Simulation summary

We ran LDA on Bi2Sb2SeTe5 (space group Pm) (remark: doubtful: it includes the strain energy of another functional's geometry) and found that its formation energy per atom is -0.2 eV per atom. When NbWMo2S8 (space group Pmm2) is calculated with LDA (remark: doubtful: it includes the strain energy of another functional's geometry), the formation energy per atom is -1.1 eV per atom. We ran PBE on W4Mo (space group C2/m) and found that its formation energy per atom is 0.0 eV per atom. When Zn2SnGeO6 (space group R3) is calculated with PBE+D3 (remark: doubtful: it includes the strain energy of another functional's geometry), the formation energy per atom is -1.6 eV per atom. As measured, MoSi2 (I4/mmm) has a formation enthalpy of -130 kJ/mol. When alpha-moly disilicide (space group I4/mmm) is calculated with PBEsol, the formation energy per atom is -0.6 eV per atom. Measurements on TiSi2 (Fddd) find a formation enthalpy of -171 kJ/mol (solute-solvent drop calorimetry). We ran RPBE on C54 TiSi2 (space group Fddd) (remark: doubtful: it includes the strain energy of another functional's geometry) and found that its formation energy per atom is -0.5 eV per atom. We ran PET-MAD-S 1.6 (machine-learned potential) on Be3La2P4 (space group P-6m2) and found that its formation energy per atom is -0.8 eV per atom. When Cd2ZnHgTe4 (space group Cm) is calculated with SevenNet-0+D3(BJ) (machine-learned potential), the formation energy per atom is -0.3 eV per atom. We ran LAK on a two-dimensional (2D) nanosheet of BiSbSeS2 (remark: doubtful: it includes the strain energy of another functional's geometry) and found that its formation energy per atom is -0.3 eV per atom. We ran LDA on PdAu (space group Pm-3m) (remark: doubtful: it includes the strain energy of another functional's geometry) and found that its formation energy per atom is 0.0 eV per atom. When Mg2PCl (space group P-6m2) is calculated with LDA (remark: doubtful: it includes the strain energy of another functional's geometry), the formation energy per atom is -1.0 eV per atom. When Cd2MgZn3O6 (space group P1) is calculated with r2SCAN, the formation energy per atom is -1.7 eV per atom.